r2SCAN run on CdMg2Te3 (Cmc2_1) finished: cell volume per atom = 34 Å³/atom
PET-OMat-S (machine-learned potential) run on AsIn6P3Sb2 (P3m1), uniaxially strained by -1.5% along [1-100] finished: cell volume per atom = 30 Å³/atom
r2SCAN run on Ru5Ta (P-62m) finished: cell volume per atom = 14 Å³/atom
HSE06 run on As7BIn6 (R3m) finished: cell volume per atom = 26 Å³/atom
rev-vdW-DF2 run on Au2CaTe2 (P-3m1) finished: cell volume per atom = 28 Å³/atom
PBEsol run on AgBaCd2Si (I4mm) finished: cell volume per atom = 24 Å³/atom
PET-MAD-S 1.6+D3(BJ) (machine-learned potential) run on BaCaSe4Sr2 (P2/m) finished: cell volume per atom = 31 Å³/atom
MACE-MPA-0 (machine-learned potential) run on lithium niobate-type magnesium titanate, ε_biax = -1% in the (10-10) plane finished: cell volume per atom = 10 Å³/atom [observed: unstrained MgTiO3 (R-3): volume = 10.26 Å³/atom (diffraction)]
HSE06 run on A15 SiTa3 finished: cell volume per atom = 17 Å³/atom
rSCAN run on Al3Cu2Ti (P4/mmm) finished: cell volume per atom = 14 Å³/atom
PET-OMat-S (machine-learned potential) run on Ge2HfO8Ti (I-4) finished: cell volume per atom = 10 Å³/atom
rigid-ion Morse (force field) run on nickel metasilicate (R-3) finished: cell volume per atom = 9 Å³/atom
PBEsol run on Cd2Hg3S3Se2 (Imm2), ε_biax = -1.2% in the (001) plane finished: cell volume per atom = 26 Å³/atom
MACE-MPA-0 (machine-learned potential) run on Pt2AuIn (P4/mmm) finished: cell volume per atom = 17 Å³/atom
PBE0+SOC run on CsCuSe (Cmcm), uniaxially strained by -2.4% along [100] finished: cell volume per atom = 37 Å³/atom
rev-vdW-DF2 run on CGe4Sn3 (P3m1), at a pressure of 1.5 GPa finished: cell volume per atom = 25 Å³/atom
PET-MAD-S 1.6 (machine-learned potential) run on YSF (P63mc) finished: cell volume per atom = 19 Å³/atom [observed: YSF (P63/mmc): volume = 19.75 Å³/atom (diffraction)]
r2SCAN run on chalcopyrite CuBSe2 (I-42d) finished: cell volume per atom = 17 Å³/atom
HISS run on Au3Pt (P4/mmm) finished: cell volume per atom = 17 Å³/atom
r2SCAN run on CuP3Si2 (Imm2) finished: cell volume per atom = 18 Å³/atom
PBEsol run on ordered Mg0.25Hg0.75Te (R3m) finished: cell volume per atom = 34 Å³/atom
HISS run on CoInSi (P2_1/m) finished: cell volume per atom = 15 Å³/atom
SevenNet-l3i5 (machine-learned potential) run on Al2O7Si2 (C2/m) finished: cell volume per atom = 10 Å³/atom
HSE06 run on AlNbZr (P6_3/mmc) finished: cell volume per atom = 19 Å³/atom